[PET-OMat-S (machine-learned potential)] ZnSiN2 in P3m1 (remark: without LO-TO splitting): top zone-centre optical mode = 975 1/cm
[DFT (PBE)] MgZnO2 in R-3m, -1.2% uniaxial strain along [0001] (remark: without LO-TO splitting): top zone-centre optical mode = 526 1/cm
[DFT (PBE)] cotunnite HfO2 in Pnma, +1% equibiaxial strain in (010) (remark: without LO-TO splitting): top zone-centre optical mode = 669 1/cm; vs measured: unstrained HfO2 (P21/c): highest zone-centre phonon 773 cm⁻¹ (Raman scattering)
[MACE-MPA-0 (machine-learned potential)] WSeTe, sheet, +3% biaxial strain in its plane (remark: without LO-TO splitting): top zone-centre optical mode = 250 1/cm
[PBE+D3(BJ)] 1T-HfS2, -0.5% equibiaxial strain in (0001) (remark: without LO-TO splitting): top zone-centre optical mode = 337 1/cm; vs measured: unstrained HfS2 (1T, P-3m1): highest zone-centre phonon 337.4 cm⁻¹ (single crystal, 300 K, Raman scattering)
[SevenNet-l3i5 (machine-learned potential)] half-Heusler MnNiSb in F-43m (remark: without LO-TO splitting): top zone-centre optical mode = 206 1/cm
[EAM (force field)] L12 CuNi3, at 2 GPa (remark: without LO-TO splitting): top zone-centre optical mode = 317 1/cm
[vdW-DF] SnOS in P3m1 (remark: without LO-TO splitting): top zone-centre optical mode = 364 1/cm
[PBE+D3(BJ)] AlB3N4 in Imm2 (remark: without LO-TO splitting): top zone-centre optical mode = 1523 1/cm
[DFT (PBE)] gallium aluminum arsenide Ga2AlAs3 in Imm2 (remark: without LO-TO splitting): top zone-centre optical mode = 346 1/cm
[MACE-MPA-0+D3(BJ) (machine-learned potential)] HfSn3S5Se3 in Pm (remark: without LO-TO splitting): top zone-centre optical mode = 319 1/cm
[DFT (PBEsol)] LaYAl2O6 in P4/mmm, -1.6% uniaxial strain along [001] (remark: without LO-TO splitting): top zone-centre optical mode = 804 1/cm
[DFT-LDA] cubic BaCl2 in Fm-3m, uniaxial [001] strain of +1.5% (remark: without LO-TO splitting): top zone-centre optical mode = 175 1/cm
[r2SCAN meta-GGA] rock-salt AgCl in Fm-3m, (111) plane strained biaxially by +2.4%, remaining dimensions unchanged (remark: without LO-TO splitting): top zone-centre optical mode = 106 1/cm; vs measured: unstrained AgCl (Fm-3m): highest zone-centre phonon 119 cm⁻¹ (25 K, far-infrared reflection)
[MACE-MPA-0 (machine-learned potential)] InGaNSb in Pmm2 (remark: doubtful: it relaxed to a cell whose proportions differ from the given one's by over 8%; without LO-TO splitting): top zone-centre optical mode = 441 1/cm
[MACE-MPA-0 (machine-learned potential)] tantalum niobium vanadium carbide Ta2NbVC3 in R3m (remark: without LO-TO splitting): top zone-centre optical mode = 656 1/cm
[MACE-MPA-0 (machine-learned potential)] W2PtNi intermetallic in C2/m (remark: without LO-TO splitting): top zone-centre optical mode = 164 1/cm
[DFT-LDA] rutile TiO2 in P4_2/mnm, -0.5% equibiaxial strain in (001) (remark: without LO-TO splitting): top zone-centre optical mode = 834 1/cm; vs measured: unstrained TiO2 (rutile, P42/mnm): highest zone-centre phonon 826 cm⁻¹ (Raman-active B2g mode)
[DFT (PBEsol)] PbSi2C3 in P3m1 (remark: without LO-TO splitting): top zone-centre optical mode = 867 1/cm
[DFT (PBEsol)] SrPbSn2O6 in P4/mmm (remark: without LO-TO splitting): top zone-centre optical mode = 738 1/cm
[PET-OMat-S (machine-learned potential)] molybdenum tungsten chromium nitride MoWCr2N2 in P4mm (remark: without LO-TO splitting): top zone-centre optical mode = 558 1/cm
[PET-MAD-S 1.6 (machine-learned potential)] In3Al5P8 in P3m1 (remark: without LO-TO splitting): top zone-centre optical mode = 467 1/cm
[MACE-MPA-0 (machine-learned potential)] Mn3CdZn2 intermetallic in Cmmm (remark: without LO-TO splitting): top zone-centre optical mode = 223 1/cm
[SevenNet-0 (machine-learned potential)] ordered Sn0.375Ge0.375Si0.25 in P3m1 (remark: without LO-TO splitting): top zone-centre optical mode = 387 1/cm